Calculated properties

Compound; Space group; Case; Functional; Remark; Result; experimental value
KLiWO4; I-4; -; PBE0; -; atomic volume 19.4 Å^3/atom; -
orthorhombic CdSiAs2; No. 38; -; LAK; -; electronic density of states near the Fermi level (within about 0.4 eV) 0.224 states/eV per atom; -
Al4CO4; Cmc21; +2% biaxial strain in the (001) plane; GGA-PBEsol; -; atomic volume 12.8 Å^3/atom; unstrained Al4CO4 (Cmc21): volume = 12.46 Å³/atom (diffraction)
CaIn3; Pm-3m; -; WC; doubtful; "electronic density of states near the Fermi level (within about 0.2 eV) 0.473 states/eV per atom; average electron speed at the Fermi level 8.354 10⁵ m/s"; -
Ti2Si3C5; I-4m2; -; SCAN; -; computed Eg 0.51 eV; -
tetragonal Ag8Ni; No. 139; -; GGA-PBEsol; without LO-TO splitting; ω_max(Γ) 176 cm^-1; -
orthorhombic ordered Cs2SnCl2I0.5Br1.5; No. 38; -; DD-RSH-CAM; doubtful: the k-mesh, or the interpolation on it, may be too coarse; "optical absorption threshold at 10 per micron 3.056 eV; reflectivity at 589 nm 10.89 %; RI at 589 nm 1.985; imaginary refractive index (589 nm) 0.000"; -
trigonal V3MoN2; No. 156; -; GGA-PBEsol; without LO-TO splitting; ω_max(Γ) 613 cm^-1; -
monoclinic Sc4ZrS; No. 15; -; MACE-MPA-0 (machine-learned potential); -; B0 65 GPa; -
monoclinic Zn4SbP3I4; No. 8; -; r²SCAN+D3(BJ); -; enthalpy of formation -0.51 eV/atom; -
trigonal ordered SnTaS0.5Se3.5; No. 156; -0.8% (0001) biaxial strain; r²SCAN+D3(BJ); -; "electronic density of states near the Fermi level (within about 0.4 eV) 0.316 states/eV per atom; total energy per atom referenced to zero strain 1.578 meV atom⁻¹; mean biaxial stress (tension positive) -1.320 GPa"; -
orthorhombic TlVF8; No. 38; +2% strain applied along the [001] axis; GGA-PBEsol; -; atomic volume 13.6 Å^3/atom; -
cubic LuBi; No. 221; -; rMS-RPBEl; -; enthalpy of formation -0.51 eV/atom; -
hexagonal ZrNi7; No. 187; -; PBEsol+DMFT; -; "largest paramagnetic-state d-shell local moment at long times 0.276 μB; largest instantaneous d-shell magnetic moment 1.050 μB; mass enhancement factor 1.827"; -
monoclinic FeCo2Rh; No. 12; -; r²SCAN; -; "electronic density of states near the Fermi level (within about 0.2 eV) 0.718 states/eV per atom; average electron speed at the Fermi level 3.753 10⁵ m/s; spin polarization around the Fermi energy -62.63 %; maximum local spin moment 3.117 μB"; -
monoclinic CrWN2; No. 8; (001) in-plane biaxial strain of -2.25%, no out-of-plane cell relaxation; GGA-PBEsol; doubtful; total energy per atom referenced to zero strain 23.34 meV atom⁻¹; -